TaSi2N4 [P63/mmc] was studied in DFT-r2SCAN, where its volume equals 10.8 A^3/atom. Within r2SCAN+rVV10, Rb4Pd [P-3m1] is found to have a volume of 65.3 A^3/atom. GaMo2O6 [Pc] was studied in r2SCAN+U, where its volume equals 10.9 A^3/atom. wurtzite GeC [P63mc] was studied in DFT-r2SCAN, where its volume equals 11.9 A^3/atom. Within DFT-r2SCAN, Zr3GeO [Cmcm] is found to have a volume of 16.8 A^3/atom. SrFe2O4 [Pnma] was studied in r2SCAN+U, where its volume equals 11.4 A^3/atom. In the lab, SrFe2O4 (P21/c) shows a volume of 14.32 Å³/atom (diffraction). Within r2SCAN+rVV10, SrCu2SiTe4 [I-42m] is found to have a volume of 28.3 A^3/atom. Within DFT-r2SCAN, FeSb2 [Pnnm] (NM calculation) is found to have a volume of 19.8 A^3/atom. As measured, FeSb2 (Pnnm) has a volume of 20.32 Å³/atom (diffraction). Within r2SCAN+U, Ti3O4 [I41md] is found to have a volume of 11.5 A^3/atom. Within r2SCAN+rVV10, Mn4Si7 [P-4c2] is found to have a volume of 11.6 A^3/atom. Experiment gives Mn4Si7 (P-4c2) a volume of 12.16 Å³/atom (diffraction). KFeSiO4 [P21] was studied in r2SCAN+U+rVV10, where its volume equals 14.4 A^3/atom. SnTe4 [R-3m] was studied in rev-vdW-DF2, where its volume equals 32.0 A^3/atom. Within DFT-r2SCAN, γ-CuI [F-43m] is found to have a volume of 27.3 A^3/atom. In the lab, it shows a volume of 27.74 Å³/atom (diffraction). Hg2TeF5 [Cm] was studied in DFT (LDA), where its volume equals 17.4 A^3/atom. K2SnTe5 [I4/mcm] was studied in DFT-r2SCAN, where its volume equals 35.8 A^3/atom. HgH2PO4 [P21/c] was studied in r2SCAN+rVV10, where its volume equals 12.2 A^3/atom. Ta2NbRh [Fm-3m] was studied in DFT-r2SCAN, where its volume equals 16.6 A^3/atom. Within HSE06+D3, BaMgCdAs2 [Cmme] is found to have a volume of 24.5 A^3/atom. NiCuGa4 [P4/mmm] was studied in DFT-r2SCAN, where its volume equals 15.3 A^3/atom. Within DFT-r2SCAN, PbBiTe4 [P-3m1] is found to have a volume of 35.4 A^3/atom. Li2Bi2Nb2O9 [P-3c1] was studied in HSEsol, where its volume equals 13.6 A^3/atom. Within DFT-r2SCAN, TaMo3 [P4/nmm] is found to have a volume of 16.2 A^3/atom. Within r2SCAN+U, Ca4FeO5 [C2/m] is found to have a volume of 13.0 A^3/atom. Within DFT-r2SCAN, YRuO4 [P21/c] is found to have a volume of 12.0 A^3/atom.